First-principles data

At the r2SCAN meta-GGA level, Cs3F6Nb2O6Ta (Pc, monoclinic) shows a static k value of 22.

At the r²SCANh level, MoO6TiZn (P21212, orthorhombic) shows a static k value of 24.

At the r²SCAN+U, with HSE06's ε∞ level, MnO4Ti (Pmc21, orthorhombic) shows a static k value of 25.

According to HSE06 hybrid DFT, AgNbO3 (R3c, rhombohedral) has a static k value of 41. Experimentally, AgNbO3 (Pbcm) has a static permittivity of 120 (powder, dielectric measurement at 1 MHz).

According to r2SCAN meta-GGA, NaO3Ta (R3c, rhombohedral) has a static k value of 90. In the lab, NaO3Ta (Pnma) shows a static permittivity of 113.8 (polycrystal, microwave measurement at 3.52 GHz).

According to r²SCAN+rVV10, Hg8Mo3O13 (P2/c, monoclinic) has a static k value of 15.

According to HSE06 hybrid DFT, post-aragonite BaCO3 has a static k value of 17. Measurements on BaCO3 (phase not stated) find a static permittivity of 8.53 (291 K, at 0.2 MHz).

At the r²SCAN, with HSE06's ε∞ level, NbVO4 (I41md) shows a static k value of 189.

At the r²SCANh level, BiCaF12NaO3Ti3 (Cc, monoclinic) shows a static k value of 13.

At the r2SCAN meta-GGA level, Sr8Be2GeSi5O16(BO3)4 (P2) shows a static k value of 8.

At the r2SCAN meta-GGA level, AlB3CaO7 (Pc, monoclinic) shows a static k value of 19.

At the r²SCANh level, GaSe (Pnnm, orthorhombic) shows a static k value of 11. Experiment gives GaSe (P-6m2) a static permittivity of 9.8 (in the basal plane, infrared channel spectra).

At the r²SCANh level, NPZnZr (P3m1, trigonal) shows a static k value of 34.

According to r²SCANh, CsGaLuO4Rb (I-4, tetragonal) has a static k value of 10.

At the HSE06 hybrid DFT level, Ca2Mg2(CN2)N2 (R-3m) shows a static k value of 11.

At the r²SCAN+rVV10 level, F20Pb7Sb2 (C2/m, monoclinic) shows a static k value of 30.

According to r2SCAN meta-GGA, Ba2MoO5 (I4cm, tetragonal) has a static k value of 17.

At the r2SCAN meta-GGA level, Sr2Ti3O8 (Cmm2) shows a static k value of 108.

According to r2SCAN meta-GGA, Al2CaO4 (P21/m, monoclinic) has a static k value of 9.

At the HSEsol level, AlCl9Hg4Tl2 (P1, triclinic) shows a static k value of 13.

At the r²SCAN+U level, Ca2CoVO6 (P21/c) shows a static k value of 43.

At the r²SCAN+U, with HSE06's ε∞ level, FeV3O8 (P1) shows a static k value of 40.

At the DFT (PBEsol) level, ordered Hf0.75Zr0.25O2 (P-42m, tetragonal) shows a static k value of 72.

According to HSEsol, AgAu4Br2I3 (C2221, orthorhombic) has a static k value of 6.